Relaxed structures from a DFT study of P on O's site in In2O3 (Ia-3); P relaxed off the site, like an interstitial beside a vacancy

They can include metastable forms, forms that only their symmetry keeps from distorting, and reference structures, such as a clean host or a free molecule. Many lattices were held, and may come from another functional.

A supercell with the defect (32 In, 47 O and 1 P atoms, charge +3), relaxed in r2SCAN:
80
Lattice="0 0 -10.1756 0 10.1756 0 10.1756 0 0" pbc="T T T"
In 7.611 2.206 -10.124
In 2.566 7.932 -10.137
In 10.167 10.167 -10.131
O 3.681 1.37 -9.32
O 6.511 3.759 -9.209
O 1.414 6.396 -9.226
O 8.742 8.788 -9.228
O 0.976 3.635 -8.864
O 3.728 4.105 -8.766
O 8.819 5.99 -8.781
O 6.054 6.51 -8.829
O 4.149 8.737 -8.84
O 6.428 0.959 -8.743
O 1.332 9.206 -8.667
O 9.176 1.378 -8.641
In 10.13 7.532 -8.078
In 5.116 2.587 -8.033
In 3.016 0.063 -7.791
In 2.22 5.112 -7.676
In 7.93 10.079 -7.689
In 7.279 5.091 -7.639
In 0.019 2.611 -7.283
In 5.094 7.619 -7.302
O 1.511 1.135 -6.675
O 4.237 1.41 -6.511
O 8.818 4.084 -6.507
O 3.783 6.061 -6.535
O 9.208 8.731 -6.504
O 6.396 9.216 -6.499
O 6.048 3.694 -6.436
O 0.984 6.617 -6.416
O 1.424 3.816 -6.071
O 6.557 6.462 -6.056
O 3.45 8.902 -6.054
In 0.862 9.527 -5.744
O 8.843 1.385 -5.586
In 2.744 2.351 -5.325
In 5.147 5.128 -5.079
In 10.141 5.167 -5.118
In 7.621 8.042 -5.098
In 5.019 10.168 -5.072
In 7.54 3.001 -5.03
In 2.654 7.135 -5.042
P 9.622 0.742 -4.307
O 3.697 3.78 -4.154
O 6.376 1.395 -4.107
O 8.805 6.649 -4.069
O 1.576 8.665 -3.948
O 3.476 1.033 -3.761
O 9.181 3.823 -3.756
O 1.37 5.975 -3.677
O 4.173 6.481 -3.714
O 6.064 8.784 -3.74
O 8.772 9.647 -3.748
O 6.415 4.17 -3.613
In 5.034 2.583 -2.878
In 0.131 7.515 -2.789
In 7.153 0.069 -2.464
In 2.875 5.052 -2.521
In 7.967 5.14 -2.523
In 2.267 10.077 -2.461
In 10.011 2.509 -2.241
In 5.107 7.606 -2.186
O 1.285 4.045 -1.48
O 4.08 3.671 -1.35
O 6.427 6.061 -1.407
O 3.789 9.172 -1.403
O 8.739 0.914 -1.257
O 5.99 1.474 -1.328
O 9.215 6.49 -1.32
O 0.979 8.722 -1.274
O 1.36 1.316 -1.14
O 8.702 3.71 -0.985
O 3.645 6.418 -0.974
O 6.513 8.821 -0.97
In 2.505 2.875 -0.063
In 10.159 5.015 -0.026
In 5.07 5.09 0
In 7.611 7.262 -0.005
In 5.119 10.167 -0.01

A supercell with the defect (64 In, 95 O and 1 P atoms, charge +3), relaxed in r2SCAN:
160
Lattice="-10.1756 -10.1756 0 -10.1756 0 -10.1756 0 -10.1756 -10.1756" pbc="T T T"
In -15.262 -15.244 -20.328
In -10.163 -10.165 -20.327
O -11.586 -11.541 -19.416
O -14.282 -13.813 -18.99
O -16.6 -16.222 -18.9
In -12.365 -10.252 -17.862
In -13.055 -15.241 -17.798
In -10.142 -7.563 -17.456
In -15.248 -12.7 -17.443
O -8.64 -9.01 -16.901
O -16.099 -18.949 -16.681
O -16.596 -14.256 -16.673
O -11.055 -11.625 -16.686
O -13.85 -11.106 -16.665
O -14.297 -16.642 -16.601
O -18.927 -16.547 -16.199
O -13.786 -13.873 -16.223
In -9.183 -10.839 -15.932
O -11.447 -8.82 -15.801
In -17.593 -17.998 -15.506
In -12.756 -17.457 -15.252
In -12.662 -12.32 -15.286
In -5.184 -10.204 -15.251
In -15.222 -15.192 -15.249
In -17.807 -13.019 -15.244
P -10.664 -9.469 -14.523
O -13.958 -18.999 -14.289
O -16.645 -16.569 -14.317
O -13.857 -8.784 -14.289
O -11.526 -13.762 -14.244
O -8.583 -11.744 -14.083
O -11.511 -10.738 -13.958
O -11.171 -16.645 -13.907
O -16.233 -13.81 -13.917
O -14.204 -11.588 -13.915
O -6.705 -9.152 -13.944
O -11.143 -6.411 -13.933
O -13.913 -16.21 -13.829
O -8.806 -14.434 -13.842
O -19.012 -14.247 -13.83
In -15.283 -17.776 -13.061
In -10.036 -12.873 -12.962
In -12.378 -15.258 -12.699
In -17.497 -15.249 -12.73
In -13.156 -10.126 -12.664
In -2.921 -10.149 -12.703
In -12.379 -5.045 -12.712
In -7.912 -10.297 -12.639
In -10.189 -17.788 -12.355
In -15.252 -12.725 -12.386
In -10.315 -7.683 -12.427
In -5.077 -12.736 -12.348
O -8.872 -6.124 -11.673
O -8.84 -16.228 -11.572
O -13.916 -14.29 -11.602
O -6.393 -11.17 -11.557
O -16.601 -11.15 -11.608
O -11.539 -19.369 -11.537
O -11.147 -13.863 -11.489
O -19.379 -11.588 -11.495
O -9.212 -11.637 -11.456
O -11.589 -9.27 -11.502
O -14.313 -8.709 -11.507
O -4.155 -8.74 -11.519
O -6.097 -6.511 -11.547
O -11.137 -3.662 -11.521
O -8.797 -8.858 -11.347
O -16.693 -13.93 -11.16
O -11.632 -6.461 -11.181
O -11.607 -16.612 -11.115
O -6.523 -13.917 -11.131
O -13.836 -11.534 -11.149
O -3.657 -11.512 -11.147
In -7.634 -17.433 -10.169
In -12.723 -13.073 -10.16
In -17.805 -12.394 -10.203
In -15.228 -10.18 -10.214
In -2.562 -7.975 -10.158
In -7.665 -7.317 -10.235
In -10.178 -5.141 -10.23
In -5.1 -5.105 -10.2
In -12.724 -2.896 -10.195
In -10.183 -15.274 -10.136
In -7.612 -12.393 -10.103
In -10.2 -10.194 -10.145
In -5.078 -10.177 -10.147
In -12.712 -7.973 -10.139
O -16.599 -8.775 -9.3
O -8.768 -13.905 -9.179
O -11.629 -11.533 -9.174
O -6.561 -8.842 -9.238
O -13.808 -6.402 -9.206
O -3.686 -6.448 -9.207
O -8.74 -3.781 -9.243
O -14.292 -13.871 -8.858
O -16.199 -11.622 -8.856
O -9.212 -6.547 -8.872
O -9.183 -16.664 -8.811
O -6.054 -11.586 -8.794
O -13.909 -9.214 -8.751
O -11.139 -8.762 -8.802
O -6.445 -6.071 -8.779
O -11.522 -4.166 -8.797
O -11.522 -14.302 -8.722
O -8.84 -11.131 -8.73
O -3.743 -9.212 -8.735
O -0.996 -8.773 -8.673
O -8.827 -0.976 -8.689
In -10.185 -2.646 -8.084
In -15.189 -7.584 -8.016
In -5.123 -7.632 -7.989
In -10.206 -12.7 -7.948
In -17.324 -10.099 -7.836
In -7.974 -5.113 -7.669
In -7.955 -15.202 -7.63
In -12.415 -10.178 -7.603
In -7.305 -10.16 -7.607
In -2.89 -5.113 -7.65
In -10.184 -7.631 -7.284
In -5.07 -2.593 -7.345
O -14.054 -11.174 -6.511
O -8.855 -9.197 -6.484
O -1.354 -6.114 -6.51
O -11.521 -6.046 -6.503
O -6.395 -4.112 -6.549
O -9.207 -13.798 -6.42
O -11.214 -11.581 -6.409
O -6.071 -8.74 -6.439
O -4.118 -6.524 -6.44
O -9.186 -3.616 -6.419
O -8.744 -6.411 -6.089
O -3.654 -3.757 -6.073
O -6.931 -1.228 -6.053
O -6.475 -11.496 -6.032
O -11.651 -8.819 -6.036
In -10.192 -15.187 -5.084
In -12.772 -12.358 -5.072
In -10.213 -10.15 -5.063
In -5.08 -10.144 -5.077
In -7.649 -7.968 -5.082
In -10.19 -5.091 -5.106
In -5.06 -5.112 -5.094
In -2.593 -7.188 -5.036
In -7.538 -3.092 -5.041
O -8.78 -11.486 -4.107
O -6.511 -6.434 -4.129
O -1.451 -3.693 -4.113
O -6.441 -9.201 -3.655
O -9.224 -8.72 -3.717
O -6.001 -3.719 -3.715
O -4.203 -1.404 -3.747
O -11.573 -11.113 -3.642
O -3.758 -6.027 -3.625
In -10.194 -12.681 -2.877
In -5.115 -7.617 -2.879
In -7.984 -10.156 -2.53
In -7.26 -5.136 -2.505
O -3.749 -4.112 -1.408
O -6.049 -6.504 -1.321
O -8.761 -8.823 -0.928

A supercell with the defect (32 In, 47 O and 1 P atoms, charge +3), relaxed in HSE06:
80
Lattice="0 0 -10.1514 0 10.1514 0 10.1514 0 0" pbc="T T T"
In 7.589 2.204 -10.091
In 5.06 5.083 -10.144
In 2.566 7.916 -10.114
In 10.148 10.141 -10.113
O 3.664 1.364 -9.283
O 6.495 3.753 -9.177
O 1.42 6.383 -9.199
O 8.733 8.764 -9.204
O 0.978 3.627 -8.837
O 8.806 5.989 -8.752
O 6.047 6.498 -8.801
O 4.141 8.716 -8.818
O 6.411 0.961 -8.724
O 3.722 4.094 -8.746
O 1.339 9.184 -8.67
O 9.158 1.371 -8.604
In 10.126 7.521 -8.053
In 5.104 2.584 -8.01
In 3.011 0.047 -7.759
In 2.219 5.096 -7.654
In 7.913 10.047 -7.689
In 7.267 5.087 -7.616
In 0.023 2.606 -7.259
In 5.089 7.606 -7.276
O 1.512 1.113 -6.645
O 4.228 1.409 -6.496
O 8.805 4.083 -6.487
O 3.777 6.045 -6.519
O 9.204 8.722 -6.486
O 6.408 9.198 -6.483
O 6.039 3.695 -6.417
O 0.99 6.583 -6.403
O 1.429 3.79 -6.055
O 6.545 6.455 -6.037
O 3.512 8.865 -6.043
In 0.808 9.552 -5.683
O 8.83 1.422 -5.537
In 2.75 2.343 -5.309
In 5.027 0 -5.061
In 5.135 5.125 -5.065
In 10.128 5.153 -5.102
In 7.608 8.031 -5.079
In 7.522 3.016 -5.011
In 2.655 7.129 -5.042
P 9.58 0.783 -4.248
O 6.356 1.406 -4.088
O 3.696 3.772 -4.138
O 8.799 6.65 -4.058
O 1.574 8.65 -3.96
O 3.465 1.03 -3.756
O 9.162 3.834 -3.734
O 1.381 5.966 -3.67
O 4.161 6.473 -3.705
O 6.057 8.769 -3.726
O 8.734 9.657 -3.723
O 6.405 4.174 -3.602
In 5.028 2.588 -2.869
In 0.148 7.483 -2.78
In 2.876 5.043 -2.513
In 7.953 5.137 -2.509
In 2.267 10.053 -2.459
In 7.127 0.074 -2.444
In 9.981 2.518 -2.211
In 5.098 7.591 -2.179
O 1.287 4.04 -1.466
O 6.416 6.055 -1.397
O 3.78 9.151 -1.4
O 5.971 1.473 -1.32
O 4.071 3.667 -1.344
O 9.197 6.473 -1.313
O 0.985 8.701 -1.287
O 8.713 0.919 -1.233
O 1.356 1.314 -1.147
O 8.682 3.707 -0.967
O 3.644 6.406 -0.972
O 6.493 8.803 -0.96
In 2.503 2.868 -0.059
In 10.139 5.009 -0.015
In 7.597 7.246 0
In 5.099 10.147 -0.005

A supercell with the defect (32 In, 47 O and 1 P atoms, charge +3), relaxed in PBEsol:
80
Lattice="0 0 -10.1698 0 10.1698 0 10.1698 0 0" pbc="T T T"
In 5.07 5.094 -10.163
In 7.611 2.21 -10.113
In 2.569 7.936 -10.126
In 10.167 10.168 -10.122
O 3.688 1.378 -9.305
O 6.509 3.763 -9.197
O 1.416 6.398 -9.217
O 8.743 8.791 -9.22
O 0.981 3.643 -8.854
O 3.729 4.107 -8.759
O 8.817 5.993 -8.776
O 6.056 6.512 -8.819
O 4.15 8.739 -8.829
O 6.43 0.966 -8.732
O 1.334 9.207 -8.66
O 9.175 1.382 -8.636
In 10.128 7.533 -8.071
In 5.116 2.591 -8.023
In 3.019 0.069 -7.779
In 2.22 5.114 -7.666
In 7.933 10.077 -7.68
In 7.277 5.094 -7.63
In 0.022 2.616 -7.276
In 5.095 7.62 -7.289
O 1.511 1.142 -6.664
O 4.237 1.413 -6.5
O 8.817 4.085 -6.497
O 3.784 6.062 -6.525
O 9.199 8.723 -6.497
O 6.398 9.215 -6.487
O 6.05 3.697 -6.427
O 0.987 6.614 -6.408
O 1.425 3.816 -6.064
O 6.552 6.462 -6.049
O 3.461 8.9 -6.045
In 0.864 9.518 -5.745
O 8.832 1.381 -5.585
In 2.744 2.351 -5.314
In 5.146 5.128 -5.072
In 10.139 5.167 -5.111
In 7.618 8.04 -5.089
In 5.021 10.166 -5.061
In 7.54 3.003 -5.022
In 2.658 7.138 -5.034
P 9.622 0.743 -4.299
O 6.378 1.396 -4.097
O 3.697 3.782 -4.144
O 8.803 6.643 -4.062
O 1.581 8.671 -3.939
O 3.486 1.04 -3.75
O 9.18 3.819 -3.749
O 1.371 5.981 -3.671
O 4.173 6.477 -3.704
O 6.066 8.783 -3.732
O 8.775 9.632 -3.732
O 6.414 4.17 -3.606
In 5.035 2.585 -2.873
In 0.133 7.52 -2.788
In 7.153 0.075 -2.458
In 2.879 5.055 -2.514
In 7.968 5.141 -2.518
In 2.272 10.079 -2.453
In 10.012 2.513 -2.23
In 5.108 7.607 -2.177
O 1.29 4.047 -1.474
O 6.427 6.064 -1.401
O 3.791 9.17 -1.392
O 8.743 0.926 -1.257
O 5.994 1.479 -1.319
O 4.083 3.676 -1.344
O 9.212 6.493 -1.317
O 0.984 8.726 -1.27
O 1.364 1.322 -1.132
O 8.703 3.716 -0.98
O 3.65 6.421 -0.97
O 6.513 8.821 -0.966
In 2.509 2.881 -0.057
In 10.158 5.02 -0.024
In 7.611 7.261 0
In 5.122 10.167 -0.003
